| compound | symmetry | method | remark | result | expt. |
|---|---|---|---|---|---|
| orthorhombic Li$_{2}$MoO$_{4}$ | Pmn2$_{1}$ | r2SCAN+rVV10 | - | calculated direct gap E$_{g}$^dir 4.90 eV | - |
| orthorhombic KAuS | Cmcm | HSE06 | - | calculated direct gap E$_{g}$^dir 3.24 eV; D$_{calc}$ 5.11 g/cm³; formation energy with respect to competing phases 12 meV per atom | - |
| CH3NH3SnCl3 | Pm | HSE06 | - | calculated direct gap E$_{g}$^dir 2.78 eV | - |
| Na2ZrTeO6 | R-3 | HSE06 | - | calculated direct gap E$_{g}$^dir 4.73 eV; calculated E$_{g}$^SOC 4.62 eV | - |
| ErNbO₄ | I4₁/amd, No. 141 | HSE06 | 4f levels left out | calculated direct gap E$_{g}$^dir 5.75 eV | - |
| monoclinic CsAsSe$_{2}$ | C2/m | HSE06 | - | calculated direct gap E$_{g}$^dir 2.28 eV; D$_{calc}$ 3.13 g/cm³ | - |
| monoclinic BaI$_{4}$ | P2$_{1}$/c | HSE06 | - | calculated direct gap E$_{g}$^dir 2.32 eV | - |
| orthorhombic PdSeS | P2$_{1}$2$_{1}$2$_{1}$ | r2SCAN | - | calculated direct gap E$_{g}$^dir 1.10 eV | PdSeS (alloy, Pbca): band gap = 0.65 eV |